DFT results

According to DD-r2SCANH, Cs₃CuF₆ [#2] has a calculated gap between filled and empty levels of 6.833 eV and a largest spin moment on one atom of 1.443 μB.
According to DFT-LDA, an indium atom occupying a tin lattice site (In_Sn) (site 2 of 2) in AgSn₂As₃ [#9] (1 out of 12) has a calculated gap between filled and empty levels of 0.000 eV.
At the HSE12 level, neutral iridium on the scandium site (Ir_Sc) in Sc₆IrO₁₂ [#148] (38-atom simulation cell) shows a calculated gap between filled and empty levels of 1.602 eV, a net spin moment of the cell of 6 μB and a largest spin moment on one atom of 1.125 μB.
At the DD-r2SCANH level, La substituting for Ba (14-fold site) in Ba5P4 [Cmce] (1 in 20) shows a calculated gap between filled and empty levels of 0.748 eV, a net spin moment of the cell of 1 μB and a largest spin moment on one atom of 0.270 μB.
According to HSE06 hybrid DFT, an antimony atom occupying a mercury lattice site (Sb_Hg) (site 1 of 4) in ordered Cd₀.₁₂₅Hg₀.₅Zn₀.₃₇₅Te [#8] (1 out of 12) has a calculated gap between filled and empty levels of 0.000 eV.
At the r2SCAN meta-GGA level, CuIn2AsSe2 [I-4m2] shows a calculated gap between filled and empty levels of 0.000 eV.
At the HSE06 hybrid DFT level, Mo3Pt2N [P4132] shows a calculated gap between filled and empty levels of 0.000 eV.
At the HSE06 hybrid DFT level, a cerium atom occupying a lanthanum lattice site (Ce_La) in Mg₂LaNbN₄ [#31] (1 out of 4) shows a calculated gap between filled and empty levels of 1.959 eV, a net spin moment of the cell of 1 μB and a largest spin moment on one atom of 0.961 μB.
At the r2SCAN meta-GGA level, a neutral As vacancy (site 1 of 4) in Ga7P3As4 [Imm2] (28-atom cell) shows a calculated gap between filled and empty levels of 0.000 eV and a calculated widest gap near the Fermi level of 0.208 eV.
At the DFT-LDA level, an arsenic atom occupying a selenium lattice site (As_Se) (site 1 of 2) in Ag₂Ga₂Se₃Po [#5] (1 out of 12) shows a calculated gap between filled and empty levels of 0.000 eV.
According to DFT (PBEsol), a germanium atom occupying a boron lattice site (Ge_B) (site 1 of 2) in GaB₄P₅ [#44] (1 out of 12) has a calculated gap between filled and empty levels of 0.000 eV.
At the HSE06 hybrid DFT level, RbUO3 [Pm-3m] shows a calculated gap between filled and empty levels of 3.401 eV and a largest spin moment on one atom of 0.879 μB. Measurements on it find an ordered moment of 0.2 μB (for U, roughly, at a low temperature, by neutron diffraction, on a powder).
According to HSE06 hybrid DFT, Sn3Ge8Si [P3m1] has a calculated gap between filled and empty levels of 0.000 eV.
At the rev-vdW-DF2 level, Hf substituting for Pd in pyrite-type PdN2 [Pa-3] (1 in 8) shows a calculated gap between filled and empty levels of 0.000 eV.
According to TASK, a tantalum atom occupying a scandium lattice site (Ta_Sc) (6-fold site) in scandium monoxide [#166] (12.5% Ta substitution) has a calculated gap between filled and empty levels of 0.057 eV.
At the optB88-vdW level, a neutral missing indium atom (v_In) (site 1 of 4) in ordered In₀.₅Ga₀.₅P₀.₈₇₅As₀.₁₂₅ [#1] (32-atom simulation cell) shows a calculated gap between filled and empty levels of 0.000 eV.